DFT-LDA predicts that Sc₃ZnC (Pm3̄m, #221) has a volume per atom of 17 Å3/atom. DFT (PBEsol) predicts that ZrTiNi₂Ge₄ (P4mm, #99) (P = 5 GPa) has a volume per atom of 14 Å3/atom. HSE06 hybrid DFT gives CsRbPb₂F₆ (Pm, #6) a volume per atom of 26 Å3/atom. DFT (PBEsol) predicts that Ni₄AuGa₃ (P4/mmm, #123) has a volume per atom of 12 Å3/atom. HSE06 hybrid DFT predicts that NbWSiC3 (P3m1) has a volume per atom of 12 Å3/atom. PET-OMAD-S (machine-learned potential) gives SiGe (Fmmm) (at 1 GPa) a volume per atom of 22 Å3/atom. r2SCAN meta-GGA gives Ga2Al5P4Bi3 (R3m) a volume per atom of 25 Å3/atom. HSE06 hybrid DFT predicts that niobium diphosphide (Immm, #71) has a volume per atom of 16 Å3/atom. r2SCAN meta-GGA predicts that NbMo (Amm2, #38) has a volume per atom of 17 Å3/atom. DFT (PBEsol) gives AlGa3N3P (Cm) a volume per atom of 13 Å3/atom. DFT (PBEsol) gives NbCu₃ (P4/mmm, #123) a volume per atom of 13 Å3/atom. r2SCAN meta-GGA predicts that InGaAl₂P₄ (P4̄2m, #111) has a volume per atom of 22 Å3/atom. TPSS gives AlB₄N₅ (I4̄m2, #119) a volume per atom of 7 Å3/atom. Experiment gives unstrained InN (P63mc) a volume of 15.39 Å³/atom (diffraction). vdW-DF2 predicts that InN (F-43m) (+0.8% biaxial strain in the (001) plane) has a volume per atom of 17 Å3/atom. HSE06 hybrid DFT predicts that BaPdP (P6₃/mmc, #194) has a volume per atom of 24 Å3/atom. Measurements on unstrained YSi2 (P6/mmm) find a volume of 17.53 Å³/atom (diffraction). SOGGA predicts that yttrium disilicide (P6/mmm, #191) (+1.6% strain applied along the [0001] axis) has a volume per atom of 19 Å3/atom.